Simulation summary

[r²SCAN] orthorhombic BaAg₂PbS₄ [I222]: V/N = 26.0 Å³/atom
[r²SCAN] Ba3O(CO4) [C2/c]: V/N = 15.7 Å³/atom
[r²SCAN] cubic PbZrO₃ [Pm3̄m]: V/N = 14.4 Å³/atom; vs experiment: PbZrO3 (Pbam): volume = 14.25 Å³/atom (300 K, diffraction)
[r2SCAN+rVV10] hexagonal CrI₂ [P6₃/mcm]: V/N = 31.4 Å³/atom; vs experiment: CrI2 (Cmc21): volume = 33.43 Å³/atom (diffraction)